Simulation summary

compound  space group  system  method  remark  result
Y2O2(O2)  #12  -  an estimate of Ce³⁺'s light (r²SCAN+U ΔSCF and a learned potential's force constants, scaled to measurement)  -  est. Ce(III) 5d-to-4f transition energy in emission 2.51 eV
Rb2SiAs2  #72  -  r²SCAN+rVV10, with faces that a learned potential relaxed and DFT didn't  -  E_form of a 5 nm particle from MLFF-relaxed slabs not re-relaxed in DFT -0.500 eV/atom
La2MnTiO6  P21/c  -  r²SCAN+U  -  ΔH_f -3.39 eV/atom
strontium molybdenum oxide (Sr3MoO6)  #148  (11-20) slab  r²SCAN+rVV10  -  VBM depth below vacuum 5.20 eV
(10-10) ordered ZnSe0.5S0.5 surface  #156  -  r²SCAN+rVV10  -  surface energy γ 0.54 J/m^2
Be15InSi16As32  I-4  -  r2SCAN  -  ΔH_f -0.27 eV/atom
Ba12SrAu7 intermetallic  #148  -  r2SCAN  -  modulus of rigidity (G) 8 GPa; elastic modulus (E) 21 GPa
ordered Sn0.75Si0.25O2  #154  -  r2SCAN  -  modulus of rigidity (G) 8 GPa; elastic modulus (E) 22 GPa
AgCuGeSe3  Cc  (001) surface  r2SCAN  -  surface energy γ 0.36 J/m^2
Ba2PtCu intermetallic  #160  -  r2SCAN  -  ΔH_f -0.49 eV/atom
realgar (arsenic monosulfide)  -  Si-for-As substitution  the study of a defect (r²SCAN+rVV10, against HSE06's band edges)  -  defect formation energy for a midgap Fermi level, minimized over the allowed atomic chemical potentials 1.95 eV
plutonium ruthenium boride (PuRuB2)  #62  (101) slab  RPBE  -  RPBE adsorption energy of H -0.74 eV; RPBE adsorption energy of S -2.34 eV; RPBE adsorption energy difference E_ads(H) − E_ads(S) 1.61 eV
SrAlSiH  #156  -  r²SCAN+rVV10  -  mass density 3.15 g/cc; E_compound − E_competing phases -57 meV per atom; atomisation energy per atom 3.75 eV/atom
strontium hafnium sulfide (Sr2HfS4)  #55  -  r²SCAN+rVV10  -  ΔH_f -2.20 eV/atom
(131) Zr6C5O surface  #12  -  PET-MAD, on structures that it relaxed and DFT didn't  on (131), O next to Zr, H to C and Zr  ΔE‡(H2O* dissociation, MLIP//MLIP) 0.21 eV; transition-state energy for H2O dissociation (MLIP energies and geometries) -0.60 eV
vanadium gallium carbide (V8GaC4)  #164  -  r2SCAN  -  net spin moment 0.00 μ_B/atom
CaZnPb intermetallic  #194  (10-12) slab  r2SCAN  -  surface energy γ 0.58 J/m^2
ordered GeTe0.875S0.125  #2  -  a fit to the RPA's screening (on r²SCAN's bands)  -  range-separation parameter μ 1.18 Å⁻¹
InGeTe  R-3m  -  r2SCAN  -  mass density 5.41 g/cc; E_compound − E_competing phases 40 meV per atom; atomisation energy per atom 3.13 eV/atom; DOS at E_F 0.01 per eV per atom
PtSiSb  #61  -  r2SCAN  -  formation energy E_f of the most favorable swap defect between two different elements 0.82 eV
Ba4P2O  Cmce  -  HSE06  -  computed electronic band gap 1.59 eV
(110) Cu2CdGeTe4 surface  #121  -  r2SCAN  on (110), next to Cu  dissociative adsorption barrier of gas-phase H2 (r2SCAN) 0.6 eV; activation barrier E_a for H2(ads) dissociation calculated with the r2SCAN functional 0.79 eV; energy of the H2 dissociation transition state with the r2SCAN functional 0.60 eV
ordered LaSe1.75S0.25  #1  -  HSE06  -  computed minimum direct band gap 1.30 eV
gadolinium tantalum oxide (Gd3TaO7)  #63  -  r2SCAN  -  modulus of rigidity (G) 88 GPa; elastic modulus (E) 220 GPa